Calculated properties

formula; symmetry; case; experimental value; theory; remark; highest Γ-point phonon frequency [cm^-1]
trigonal Te; P3221; +1.2% uniaxial strain along [0001]; unstrained Te (P3121): highest zone-centre phonon 141.2 cm⁻¹ (powder, Raman); PBE+D3(BJ); without LO-TO splitting; 125
ordered Si₀.₅Ge₀.₅; Pmma; -; Si0.5Ge0.5 (diamond-type random alloy, Fd-3m): highest zone-centre phonon 490 cm⁻¹ (film, 300 K, Raman scattering); GGA-PBE; without LO-TO splitting; 470
GaAl₅N₆; R3; -; -; GGA-PBE; without LO-TO splitting; 703
AgAl; P-6m2; (0001)-plane biaxial strain: +0.8%; -; PET-MAD-S 1.6 (machine-learned potential); without LO-TO splitting; 238
NiCuAl2; P-6m2; -; -; EAM (force field); "doubtful: it relaxed to a cell whose proportions differ from the given one's by over 8%; without LO-TO splitting"; 295
CoCu₅Sn₆; P-3m1; -; -; GGA-PBEsol; without LO-TO splitting; 263
gamma-CuBr; F-43m; +2% biaxial strain in the (111) plane; unstrained CuBr (F-43m): highest zone-centre phonon 138 cm⁻¹ (single crystal, 80 K, Raman); GGA-PBE; without LO-TO splitting; 112
In₂CTe; R3m; (0001)-plane biaxial strain: +2%; -; PBE+D4; without LO-TO splitting; 486
In₃Te₂S; I4/mmm; -; -; MACE-MPA-0 (machine-learned potential); without LO-TO splitting; 168
CsCl-type RuSi; Pm-3m; -; -; RPBE; without LO-TO splitting; 216
CuAlAsCl; R3m; -; -; PET-OMat-S (machine-learned potential); without LO-TO splitting; 385
t-hafnium dioxide; -; -; HfO2 (P21/c): highest zone-centre phonon 773 cm⁻¹ (Raman scattering); revPBE; without LO-TO splitting; 638
PbCuO₂; P4/mmm; -; -; AM05; without LO-TO splitting; 491
CaIr₂As₂; I4/mmm; -; -; PET-OMat-S (machine-learned potential); without LO-TO splitting; 251
CuPt-ordered In₀.₅Ga₀.₅As; R3m; (0001)-plane biaxial strain: +2.4%; -; GGA-PBE; without LO-TO splitting; 231
tin(IV) oxide (SnO₂); P4₂/nmc; constrained to the ZrO₂ lattice; unstrained SnO2 (rutile, P42/mnm): highest zone-centre phonon 779.5 cm⁻¹ (powder, 80 K, Raman spectroscopy); GGA-PBE; without LO-TO splitting; 677
Sc2AlGaN4; Pm; -; -; SevenNet-l3i5 (machine-learned potential); without LO-TO splitting; 686
MgO; Fm-3m; -; highest zone-centre phonon 396 cm⁻¹ (rocksalt, single crystal, 300 K, infrared spectroscopic ellipsometry); GGA-PBE; without LO-TO splitting; 373
NbW3Se8; P-6m2; +3% biaxial strain in the (0001) plane; -; rVV10; without LO-TO splitting; 284
NaCl-type tin antimonide; -; uniaxial [001] strain of +1%, laterally clamped; -; LDA; without LO-TO splitting; 90
Ru3Ir2Co; C2/m; -; -; PET-OMat-S (machine-learned potential); without LO-TO splitting; 224
VNb₂CN₂; P3m1; -; -; PET-MAD-S 1.6 (machine-learned potential); without LO-TO splitting; 713
PbHgSSe; P4/mmm; -; -; PET-OMat-S (machine-learned potential); without LO-TO splitting; 138
W₂NbGe₂Si₄; C2/m; -; -; PET-OMAD-S (machine-learned potential); without LO-TO splitting; 374